Calculations on Cr2HF (#115) (at 6 gigapascals) with PBE (remark: not the ground state) yield a net magnetic moment μ of 1.0 μB/atom.
Calculations on TaW6 (#12) with PBE (remark: doubtful: the k-mesh, or the interpolation on it, may be too coarse) yield a density of states within about 0.2 eV of the Fermi energy of 0.394 states/eV per atom.
Calculations on ZnB4Pb (#47) with PBEsol yield a mass density of 7.695 g/cc, a nearest-neighbor distance averaged over all atoms of 2.068 angstrom, a unit cell dimension a of 3.136 angstrom, a length of lattice vector b of 4.024 angstrom, a unit-cell parameter c of 5.399 angstrom and an average of the 12 shortest interatomic distances from the Pb site of 2.730 angstrom.
With PBEsol, we obtain for TiHfCN (Pm) (+1.6% uniaxial strain along [001]) a cell volume per atom of 11 Å³/atom.
With r²SCAN, we obtain for PdNi3 (#65) a net magnetic moment μ of 0.6 μB/atom. In the lab, Ni0.75Pd0.25 (alloy, Fm-3m) shows a saturation moment per atom of 0.59 μB.
With SCAN, we obtain for SnBi2Se4 (#119) (remark: doubtful: it includes the strain energy of another functional's geometry) a formation energy from the elements of -0.2 eV per atom.
With PET-OMat-S (machine-learned potential), we obtain for HfVGe2 (#166) a B_0 of 131 GPa.
With MS2, we obtain for PbSnO3 (I4/m) (remark: doubtful: it includes the strain energy of another functional's geometry) a formation energy from the elements of -1.5 eV per atom.
With PET-OMat-S (machine-learned potential), we obtain for NiZn4 (#229) a lowest optical phonon frequency at Γ (imaginary shown as negative) of 28.20 cm⁻¹.
Calculations on NiAs-type IrSn (+1.5% uniaxial strain parallel to [1-100]) with PBE yield a mean transverse strain ε_trans of -0.552 %.
Calculations on cubic perovskite cesium lead tribromide with r²SCAN yield a formation energy from the elements of -1.6 eV per atom.
Calculations on ScNbCl8 (#3) with SevenNet-l3i5+D3(BJ) (machine-learned potential) yield a cell volume per atom of 27 Å³/atom.